AuScSeS (space group P3m1) by DD-r2SCANH with spin-orbit coupling → calculated VBM–CBM gap 1.66 eV
Ac2Ca3Ge4 (space group P21/c, #14) by r2SCAN → calculated VBM–CBM gap 0.35 eV
beta-La2WO6 (space group P212121) by HSE06 → calculated VBM–CBM gap 4.84 eV
Fe3Al2Si3 (space group P-1) by HSE06 → calculated VBM–CBM gap 1.00 eV; vs expt.: band gap 0.18 eV (polycrystal, Arrhenius plot of resistivity)
Lu2Na2B2TeO10 (space group P21/c, #14) by an optimally tuned hybrid with spin-orbit coupling → calculated VBM–CBM gap 6.22 eV
Cs2TeO4 (space group Pnma, #62) by DD-r2SCANH with spin-orbit coupling → calculated VBM–CBM gap 7.20 eV
Na2AuSb (space group Cmcm) by HSE06 → calculated VBM–CBM gap 0.67 eV
In3Co2La9 (space group P-3m1, #164) by r2SCAN → calculated VBM–CBM gap 0.00 eV
Sc3AlO6 (space group Cmc21) by r2SCAN → calculated VBM–CBM gap 4.70 eV
TaCu2TlS4 (space group Ama2, #40) by r2SCAN+rVV10 → calculated VBM–CBM gap 1.82 eV
Zr3C2Bi (space group P63/mmc) by r2SCAN → calculated VBM–CBM gap 0.00 eV
Cd2GeTe4 (space group I-4) by HSE06+D3 → calculated VBM–CBM gap 1.34 eV